At the PBE level, NiCuDySb₂ in P4/nmm, No. 129 shows a mean atomic volume of 20.2 Å3/atom. According to PBEsol, hexagonal diamond elemental tin has a mean atomic volume of 34.9 Å3/atom. Experimentally, Sn (I41/amd) has a volume of 27.05 Å³/atom (diffraction). According to EAM (force field), AlCuNiTi in P4mm, No. 99 (-1.2% (001) biaxial strain) (remark: doubtful: it relaxed to a cell whose proportions differ from the given one's by over 8%) has a mean atomic volume of 14.4 Å3/atom. At the SevenNet-l3i5 (machine-learned potential) level, rock-salt GeSe in Fm-3m shows a mean atomic volume of 23.0 Å3/atom. Measurements on GeSe (Pnma) find a volume of 22.57 Å³/atom (diffraction). According to MACE-MPA-0 (machine-learned potential), MoReO₆ in P4/mmm, No. 123 (uniaxial strain ∥ [100]: -2%) has a mean atomic volume of 13.7 Å3/atom. According to PET-MAD-S 1.6 (machine-learned potential), tetragonal calcium titanium oxide has a mean atomic volume of 11.2 Å3/atom. As measured, it has a volume of 11.76 Å³/atom (298 K, diffraction). According to MACE-MPA-0+D3(BJ) (machine-learned potential), Hf3SiO8 in Pmm2 has a mean atomic volume of 10.7 Å3/atom. At the revPBE level, MoAl in R-3m shows a mean atomic volume of 15.8 Å3/atom. According to GFN1-xTB (tight binding), GeSi14C in P3m1 (-0.8% uniaxial strain along [11-20]) (remark: doubtful: this method may have relaxed the cell to another structure than the given one) has a mean atomic volume of 20.9 Å3/atom. According to EAM (force field), TiW in Cmmm (+1.6% biaxial strain in the (010) plane) has a mean atomic volume of 17.1 Å3/atom. At the Stillinger-Weber (force field) level, Zn5S3Te2 in C2 shows a mean atomic volume of 23.3 Å3/atom. According to PET-OMAD-S (machine-learned potential), ordered Ga₀.₂Al₀.₈P in Imm2, No. 44 (P = 0.5 GPa) has a mean atomic volume of 20.3 Å3/atom. At the PBEsol level, AlSrS₂F in P4/mmm, No. 123 shows a mean atomic volume of 17.5 Å3/atom. At the MACE-MPA-0 (machine-learned potential) level, MnZnSSe in Cm shows a mean atomic volume of 22.9 Å3/atom. At the PBEsol level, La2MoN2O2 in P-6m2 (at 1.5 GPa) shows a mean atomic volume of 14.7 Å3/atom. According to SevenNet-0 (machine-learned potential), layered perovskite Sr2RuO4 in I4/mmm has a mean atomic volume of 14.1 Å3/atom. When it is measured, the volume is 13.56 Å³/atom (diffraction). According to MACE-MPA-0 (machine-learned potential), clinopyroxene MgGeO3 in C2/c has a mean atomic volume of 11.3 Å3/atom. Measurements on MgGeO3 (C2/c) find a volume of 10.88 Å³/atom (293 K, diffraction). According to LDA, beta-quartz germanium oxide (P = 3 GPa) has a mean atomic volume of 15.7 Å3/atom. Experimentally, GeO2 (P42/mnm) at ambient pressure has a volume of 9.26 Å³/atom (diffraction). At the SevenNet-0 (machine-learned potential) level, GaSc₂Y₃N₆ in Cm, No. 8 shows a mean atomic volume of 13.1 Å3/atom. At the PBE level, B2 CoAl in Pm-3m (at 9 GPa) shows a mean atomic volume of 11.2 Å3/atom. According to r2SCAN, LiAg2Al in Pm-3m has a mean atomic volume of 15.5 Å3/atom. When LiAg2Al (Fm-3m) is measured, the volume is 15.74 Å³/atom (diffraction). At the rev-vdW-DF2 level, CrPtS4 in P2/m shows a mean atomic volume of 17.5 Å3/atom. According to PET-MAD-S 1.6 (machine-learned potential), ordered Ta₀.₅Nb₀.₅As₀.₂₅P₀.₇₅ in C2, No. 5 (uniaxial strain ∥ [010]: -3%) has a mean atomic volume of 16.0 Å3/atom. According to PBE, SnTiBa₂O₆ in P4/mmm, No. 123 has a mean atomic volume of 13.9 Å3/atom.